| compound | symmetry | case | method | remark | maximum zone-center phonon frequency (no LO-TO splitting) [cm-1] | measured |
|---|---|---|---|---|---|---|
| orthorhombic SnTe | Pnma | -1% biaxial strain in the (100) plane | r2SCAN+rVV10 | without LO-TO splitting | 146 | - |
| monoclinic TeO2 | C2 | at 4.5 GPa | DFT (r2SCAN) | without LO-TO splitting | 767 | TeO2 (P43212) at ambient pressure: highest zone-centre phonon = 786 cm⁻¹ (single crystal, 85 K, Raman scattering) |
| monoclinic BaAgAsSe3 | P21/m | - | SevenNet-l3i5 (machine-learned potential) | without LO-TO splitting | 239 | - |
| monoclinic Tl2GeSeTe | P21/m | - | DFT-PBEsol | without LO-TO splitting | 225 | - |
| triclinic SrCaSb4 | P-1 | +1% biaxial strain in the (001) plane | DFT (r2SCAN) | without LO-TO splitting | 170 | - |
| MgZrPdCu | F-43m | - | PET-OMat-S (machine-learned potential) | without LO-TO splitting | 256 | - |
| rhombohedral BaPbF6 | R-3 | +2.25% shear strain between [1-100] and [0001] | DFT-PBEsol | without LO-TO splitting | 497 | - |
| monoclinic CsBeBrCl2 | Cc | +2.4% uniaxial strain along [100], other dimensions held | DFT (r2SCAN) | without LO-TO splitting | 594 | - |
| PtS | P42/mmc | - | DFT (r2SCAN) | without LO-TO splitting | 473 | - |
| CuScS2 | I-42d | on the lattice of CuInS2 | PET-OMAD-S+D3(BJ) (machine-learned potential) | without LO-TO splitting | 360 | - |
| rhombohedral CaCdPH | R-3m | - | DFT (r2SCAN) | without LO-TO splitting | 1189 | - |
| tetragonal K2LiIrCl6 | I4/m | - | HSE12s | without LO-TO splitting | 337 | - |
| trigonal Hf2Zr2S3Se5 | P3m1 | -1.5% biaxial strain in the (0001) plane | r2SCAN+D3(BJ) | without LO-TO splitting | 337 | - |
| tetragonal TiAgCu | I4mm | - | BEEF-vdW | without LO-TO splitting | 233 | - |
| monoclinic In5GaAs2Bi4 | C2 | - | PET-OMat-S (machine-learned potential) | without LO-TO splitting | 191 | - |
| orthorhombic NbAu5 | Cmmm | - | hybrid DFT (HSE06) | without LO-TO splitting | 167 | - |
| SrSbBiO6 | P312 | - | DFT-PBEsol | without LO-TO splitting | 618 | - |
| orthorhombic Ca4SeS2Te | Pmmm | - | hybrid DFT (HSE06) | without LO-TO splitting | 267 | - |
| InGa2B2As5 | R3m | at 1.5 GPa | DFT-PBEsol | without LO-TO splitting | 638 | - |
| cubic MgHfAuZn | F-43m | - | DFT (r2SCAN) | without LO-TO splitting | 250 | - |
| monoclinic TiPt2S6 | C2/m | - | rVV10 | without LO-TO splitting | 332 | - |
| tetragonal Rb2CdF2I2 | I4/mmm | - | DFT (r2SCAN) | without LO-TO splitting | 197 | - |
| MoAu3 | R-3m | - | hybrid DFT (HSE06) | without LO-TO splitting | 197 | - |
| tetragonal HfZrMoCo | P4mm | - | DFT (r2SCAN) | without LO-TO splitting | 215 | - |